Relaxed structures from a DFT study of C on O's site in HfO2 (P21/c)

They can include metastable forms and reference structures, such as a clean host or a free molecule. Learned potentials proposed many of the starting structures, and made any amorphous part.

A periodic cell (CHf48O95, charge +6), relaxed in r2SCAN with forces of up to 0.18 eV/Å left:
144
Lattice="-4.249 10.3634 -5.2171 -4.249 -10.3634 -5.2171 -6.8419 0 10.4537" pbc="T T T"
Hf -7.668 0.132 -9.007
O -8.953 1.331 -7.888
O -8.668 -1.341 -7.712
O -6.83 -4.133 -7.043
Hf -10.272 -0.202 -6.732
Hf -8.248 -2.852 -6.351
O -6.828 0.462 -6.313
Hf -8.102 2.519 -6.293
O -6.308 -6.858 -6.012
O -6.3 3.391 -6.026
O -4.497 -9.111 -5.33
O -4.531 -3.912 -5.321
O -9.559 1.284 -5.278
O -4.489 6.442 -5.33
O -9.169 -1.263 -5.112
O -5.01 1.024 -5.094
O -9.089 3.9 -5.109
C -6.4 0.599 -4.992
O -7.264 -3.246 -4.506
O -7.144 1.624 -4.403
O -7.32 6.911 -4.417
O -6.6 -0.53 -4.235
Hf -5.624 7.987 -4.157
Hf -5.559 -7.526 -4.141
Hf -5.459 -2.514 -4.11
Hf -10.77 -2.363 -4.126
Hf -5.464 2.973 -4.037
Hf -3.31 -4.981 -3.692
Hf -8.454 -4.934 -3.694
Hf -8.704 0.185 -3.65
Hf -8.506 5.416 -3.677
Hf -3.327 5.467 -3.696
Hf -3.37 0.218 -3.592
O -6.723 -5.972 -3.455
O -11.89 -0.855 -3.379
O -6.78 4.295 -3.413
O -10.021 -3.8 -2.731
O -4.884 -3.83 -2.709
O -10.092 1.361 -2.701
O -4.978 6.519 -2.721
O -4.94 1.433 -2.625
O -4.467 -6.494 -2.491
O -9.565 -1.291 -2.514
O -4.609 -1.283 -2.547
O -9.557 3.853 -2.506
O -4.412 3.936 -2.474
O -7.699 -4.246 -1.862
O -7.717 0.824 -1.912
O -2.617 -4.326 -1.789
O -12.887 0.895 -1.783
O -2.631 0.89 -1.815
O -7.748 6.059 -1.811
Hf -6.047 -5.371 -1.527
Hf -11.186 -0.183 -1.484
Hf -6.066 4.961 -1.509
Hf -5.96 -0.086 -1.405
Hf -8.874 -2.757 -1.092
Hf -3.794 -2.804 -1.066
Hf -8.899 2.395 -1.088
Hf -8.928 7.576 -1.095
Hf -3.77 2.44 -1.034
O -7.142 -1.677 -0.915
O -7.188 -6.866 -0.797
O -2.106 -1.704 -0.815
O -7.169 3.438 -0.816
O -7.191 8.653 -0.817
O -12.366 -1.636 -0.723
O -10.464 -3.881 -0.117
O -5.364 -3.931 -0.115
O -10.46 1.273 -0.084
O -5.374 6.43 -0.116
O -5.33 1.283 -0.043
O -10.004 -6.416 0.138
O -9.984 -1.238 0.068
O -4.852 -1.227 0.117
O -9.975 3.923 0.097
O -4.872 3.949 0.125
O -8.177 -8.634 0.805
O -13.247 -3.459 0.776
O -8.144 -3.432 0.773
O -8.107 1.72 0.754
O -3.006 1.748 0.819
O -8.18 6.91 0.785
O -13.253 1.637 0.924
Hf -11.525 -2.408 1.047
Hf -6.497 -7.528 1.093
Hf -6.417 -2.371 1.067
Hf -11.56 2.82 1.067
Hf -6.425 2.847 1.115
Hf -9.32 -4.947 1.519
Hf -9.23 0.217 1.454
Hf -9.342 5.411 1.511
Hf -4.199 0.242 1.565
O -7.623 -6.034 1.816
O -7.559 -0.839 1.755
O -2.46 -0.825 1.811
O -12.731 4.299 1.829
O -7.617 4.324 1.811
O -12.802 -0.96 2.038
O -10.899 -3.843 2.503
O -5.803 -3.826 2.49
O -5.769 1.381 2.532
O -10.917 6.514 2.5
O -10.309 -1.357 2.621
O -10.894 1.356 2.574
O -10.44 -6.52 2.73
O -5.291 -1.305 2.725
O -10.41 3.87 2.703
O -5.266 3.918 2.722
O -8.588 -4.329 3.414
O -8.584 0.898 3.369
O -3.435 0.922 3.426
O -8.57 6.096 3.391
Hf -11.7 -0.19 3.502
Hf -11.986 -5.373 3.688
Hf -6.869 -5.397 3.706
Hf -6.858 -0.195 3.699
Hf -11.987 4.978 3.697
Hf -6.832 5.043 3.668
Hf -9.712 -2.834 4.117
Hf -4.672 2.405 4.147
Hf -9.604 2.511 4.07
Hf -9.777 7.55 4.117
Hf -9.79 -7.969 4.152
O -8.066 -1.69 4.408
O -7.987 3.5 4.405
O -8.07 -6.904 4.453
O -6.245 -3.913 5.105
O -6.262 1.284 5.123
O -11.025 -1.328 5.156
O -5.753 -1.239 5.333
O -10.832 3.92 5.329
O -10.882 9.106 5.322
O -10.835 -6.426 5.35
O -9.234 1.737 5.947
O -9.053 -3.444 6.021
Hf -7.307 -2.371 6.301
Hf -7.303 2.824 6.333
Hf -5.117 0.233 6.746
O -8.559 -0.888 7.035
O -8.514 4.311 7.049
O -6.712 1.343 7.714
O -6.21 -1.326 7.934
Hf -7.747 -0.214 8.909

A periodic cell (CHf24O47, charge +6), relaxed in HSE06 with forces of up to 0.44 eV/Å left:
72
Lattice="5.9776 -5.1817 -5.2301 5.9776 5.1817 -5.2301 3.3847 0 10.4407" pbc="T T T"
O 8.614 0.968 -7.08
Hf 10.231 -0.204 -6.751
Hf 7.328 -2.771 -6.298
Hf 7.335 2.379 -6.317
O 9.024 -1.694 -6.008
O 10.834 1.389 -5.229
O 6.211 3.931 -5.173
O 6.235 -1.257 -5.107
O 11.312 -1.197 -5.113
O 8.05 -3.505 -4.359
O 8.024 1.776 -4.409
Hf 9.707 -2.371 -4.154
Hf 9.689 2.88 -4.136
Hf 6.868 0.244 -3.725
Hf 11.589 0.238 -3.587
O 8.572 -0.846 -3.377
O 5.275 1.351 -2.745
O 5.623 -3.882 -2.606
O 10.254 1.388 -2.63
O 5.731 -1.291 -2.521
O 10.844 -1.301 -2.484
O 5.854 3.854 -2.522
O 12.778 0.959 -2.096
O 2.468 0.913 -1.864
O 7.578 0.92 -1.77
Hf 4.149 -0.15 -1.556
Hf 9.215 -0.241 -1.473
Hf 14.487 -0.127 -1.542
Hf 6.272 -2.58 -1.081
Hf 6.313 2.369 -1.142
O 8.12 -1.906 -0.786
O 2.976 -1.588 -0.701
O 7.954 4.267 -0.708
O 10.026 1.22 -0.088
O 4.891 1.305 -0.137
O 10.479 -1.277 0.104
O 5.353 -1.196 0.081
O 7.337 -4.182 0.29
C 7.716 4.959 0.336
O 12.41 1.614 0.698
O 7.283 1.852 0.694
Hf 9.069 -2.357 1.093
Hf 9.095 2.589 1.13
Hf 0.866 0.114 1.403
Hf 6.16 0.279 1.439
Hf 11.237 0.165 1.53
O 7.767 4.387 1.479
O 7.772 -0.938 1.73
O 12.916 -0.895 1.831
O 2.599 -0.788 2.036
O 9.525 -3.869 2.432
O 9.65 1.27 2.512
O 4.527 1.351 2.452
O 5.091 -1.355 2.639
O 10.089 -1.351 2.708
O 9.941 3.835 2.671
O 6.819 0.893 3.322
Hf 3.782 -0.186 3.575
Hf 8.5 -0.235 3.695
Hf 5.657 -2.842 4.142
Hf 5.659 2.405 4.11
O 7.298 3.55 4.316
O 7.307 -1.697 4.445
O 9.127 -3.93 5.089
O 4.061 1.231 5.068
O 9.142 1.26 5.071
O 4.468 -1.343 5.252
O 6.352 1.709 5.959
Hf 8.06 -2.36 6.286
Hf 8.05 2.78 6.255
Hf 5.173 0.206 6.719
O 6.798 -0.947 7.056

A periodic cell (CHf24O47, charge +5, net moment 1 μB), relaxed in HSE06 with forces of up to 0.30 eV/Å left:
72
Lattice="5.9776 -5.1817 -5.2301 5.9776 5.1817 -5.2301 3.3847 0 10.4407" pbc="T T T"
O 8.598 0.962 -7.086
Hf 10.215 -0.216 -6.756
Hf 7.314 -2.777 -6.311
Hf 7.337 2.38 -6.321
O 9.002 -1.694 -6.012
O 10.829 1.366 -5.248
O 6.218 3.925 -5.179
O 6.228 -1.259 -5.107
O 11.275 -1.223 -5.127
O 8.04 -3.51 -4.373
O 8.028 1.767 -4.416
Hf 9.704 -2.378 -4.15
Hf 9.693 2.87 -4.116
Hf 6.865 0.247 -3.717
Hf 11.685 0.216 -3.653
O 8.561 -0.857 -3.381
O 5.287 1.352 -2.738
O 10.308 1.365 -2.666
O 5.625 -3.883 -2.612
O 5.736 -1.297 -2.506
O 10.863 -1.304 -2.51
O 5.826 3.852 -2.538
O 12.788 0.967 -2.068
O 2.476 0.912 -1.862
O 7.609 0.956 -1.79
Hf 4.16 -0.152 -1.55
Hf 14.478 -0.14 -1.571
Hf 9.247 -0.22 -1.505
Hf 6.285 -2.607 -1.064
Hf 6.343 2.399 -1.12
O 8.12 -1.865 -0.812
O 2.988 -1.598 -0.701
O 7.878 4.189 -0.695
O 4.899 1.298 -0.133
O 10.012 1.253 -0.104
O 10.464 -1.255 0.092
O 5.356 -1.222 0.1
O 7.382 -4.121 0.331
C 7.968 5.007 0.384
O 12.399 1.623 0.704
O 7.275 1.811 0.711
Hf 9.035 -2.367 1.062
Hf 9.065 2.626 1.129
Hf 0.862 0.111 1.395
Hf 11.216 0.175 1.517
Hf 6.119 0.27 1.462
O 7.711 4.364 1.557
O 7.734 -0.966 1.745
O 12.891 -0.897 1.824
O 2.581 -0.797 2.031
O 9.54 -3.862 2.422
O 4.487 1.332 2.467
O 9.632 1.281 2.497
O 5.034 -1.342 2.679
O 10.069 -1.347 2.698
O 9.966 3.835 2.67
O 6.822 0.905 3.317
Hf 3.696 -0.198 3.659
Hf 8.495 -0.238 3.687
Hf 5.651 -2.842 4.126
Hf 5.658 2.41 4.091
O 7.303 3.551 4.333
O 7.3 -1.688 4.45
O 9.117 -3.933 5.076
O 4.118 1.29 5.051
O 9.146 1.258 5.068
O 4.49 -1.335 5.268
O 6.37 1.704 5.957
Hf 8.057 -2.36 6.286
Hf 8.051 2.783 6.259
Hf 5.175 0.217 6.712
O 6.809 -0.939 7.057

A periodic cell (CHf24O47, charge +6), relaxed in DD-RSH-CAM with forces of up to 0.37 eV/Å left:
72
Lattice="5.9776 -5.1817 -5.2301 5.9776 5.1817 -5.2301 3.3847 0 10.4407" pbc="T T T"
O 8.62 0.977 -7.094
Hf 10.227 -0.207 -6.753
Hf 7.329 -2.767 -6.302
Hf 7.338 2.383 -6.318
O 9.015 -1.683 -5.99
O 10.848 1.394 -5.223
O 6.203 3.926 -5.167
O 6.221 -1.261 -5.105
O 11.298 -1.199 -5.113
O 8.059 -3.518 -4.379
O 8.035 1.756 -4.427
Hf 9.708 -2.376 -4.152
Hf 9.69 2.873 -4.138
Hf 6.871 0.24 -3.726
Hf 11.597 0.234 -3.592
O 8.56 -0.866 -3.359
O 5.285 1.349 -2.745
O 5.638 -3.891 -2.604
O 10.269 1.379 -2.628
O 5.714 -1.292 -2.518
O 10.837 -1.295 -2.487
O 5.842 3.852 -2.518
O 12.78 0.96 -2.095
O 2.476 0.927 -1.88
O 7.581 0.924 -1.787
Hf 4.143 -0.149 -1.554
Hf 9.217 -0.233 -1.474
Hf 14.488 -0.118 -1.535
Hf 6.268 -2.575 -1.083
Hf 6.311 2.365 -1.144
O 8.108 -1.887 -0.765
O 2.967 -1.576 -0.685
O 7.958 4.279 -0.689
O 10.035 1.227 -0.084
O 4.9 1.305 -0.139
O 10.472 -1.276 0.103
O 5.344 -1.199 0.08
O 7.346 -4.198 0.294
C 7.716 4.961 0.335
O 12.416 1.602 0.682
O 7.29 1.84 0.678
Hf 9.07 -2.351 1.093
Hf 9.094 2.586 1.131
Hf 0.87 0.108 1.4
Hf 6.162 0.273 1.438
Hf 11.242 0.164 1.53
O 7.757 4.391 1.469
O 7.772 -0.938 1.744
O 12.907 -0.911 1.845
O 2.595 -0.801 2.047
O 9.534 -3.869 2.427
O 4.535 1.344 2.455
O 9.663 1.271 2.509
O 5.078 -1.353 2.64
O 10.078 -1.348 2.708
O 9.925 3.84 2.67
O 6.826 0.908 3.307
Hf 3.778 -0.186 3.579
Hf 8.496 -0.228 3.694
Hf 5.658 -2.838 4.143
Hf 5.665 2.413 4.106
O 7.296 3.562 4.326
O 7.299 -1.682 4.458
O 9.14 -3.927 5.087
O 4.077 1.235 5.065
O 9.155 1.261 5.069
O 4.458 -1.346 5.25
O 6.36 1.699 5.941
Hf 8.051 -2.36 6.283
Hf 8.048 2.776 6.254
Hf 5.175 0.209 6.717
O 6.789 -0.954 7.07

A periodic cell (CHf24O47, charge +5, net moment 1 μB), relaxed in DD-RSH-CAM with forces of up to 0.35 eV/Å left:
72
Lattice="5.9776 -5.1817 -5.2301 5.9776 5.1817 -5.2301 3.3847 0 10.4407" pbc="T T T"
O 8.604 0.972 -7.1
Hf 10.211 -0.217 -6.758
Hf 7.314 -2.773 -6.314
Hf 7.339 2.384 -6.322
O 8.992 -1.683 -5.996
O 10.842 1.372 -5.246
O 6.209 3.921 -5.174
O 6.216 -1.261 -5.105
O 11.262 -1.225 -5.128
O 8.049 -3.523 -4.391
O 8.04 1.75 -4.433
Hf 9.704 -2.381 -4.15
Hf 9.694 2.863 -4.12
Hf 6.868 0.245 -3.719
Hf 11.688 0.212 -3.657
O 8.55 -0.875 -3.363
O 5.296 1.35 -2.74
O 10.318 1.358 -2.664
O 5.638 -3.887 -2.612
O 5.721 -1.297 -2.504
O 10.856 -1.3 -2.512
O 5.816 3.853 -2.532
O 12.789 0.97 -2.072
O 2.484 0.927 -1.879
O 7.613 0.961 -1.806
Hf 4.155 -0.15 -1.55
Hf 14.475 -0.134 -1.567
Hf 9.248 -0.215 -1.504
Hf 6.282 -2.602 -1.067
Hf 6.343 2.398 -1.122
O 8.11 -1.853 -0.79
O 2.978 -1.585 -0.685
O 7.891 4.2 -0.669
O 4.91 1.299 -0.137
O 10.022 1.256 -0.101
O 10.455 -1.256 0.093
O 5.347 -1.224 0.098
O 7.385 -4.138 0.338
C 7.968 5.009 0.395
O 12.406 1.613 0.688
O 7.282 1.802 0.695
Hf 9.036 -2.364 1.063
Hf 9.065 2.625 1.129
Hf 0.864 0.106 1.391
Hf 11.218 0.175 1.516
Hf 6.123 0.265 1.458
O 7.703 4.365 1.561
O 7.735 -0.967 1.758
O 12.882 -0.912 1.838
O 2.575 -0.809 2.044
O 9.548 -3.863 2.417
O 4.497 1.326 2.466
O 9.643 1.283 2.494
O 5.025 -1.342 2.675
O 10.058 -1.344 2.699
O 9.952 3.84 2.668
O 6.829 0.918 3.302
Hf 3.7 -0.2 3.655
Hf 8.491 -0.231 3.687
Hf 5.652 -2.839 4.126
Hf 5.66 2.413 4.089
O 7.298 3.562 4.344
O 7.292 -1.675 4.462
O 4.128 1.289 5.046
O 9.129 -3.931 5.072
O 9.158 1.26 5.066
O 4.482 -1.338 5.266
O 6.378 1.695 5.94
Hf 8.05 -2.359 6.284
Hf 8.048 2.781 6.258
Hf 5.178 0.219 6.71
O 6.8 -0.945 7.069
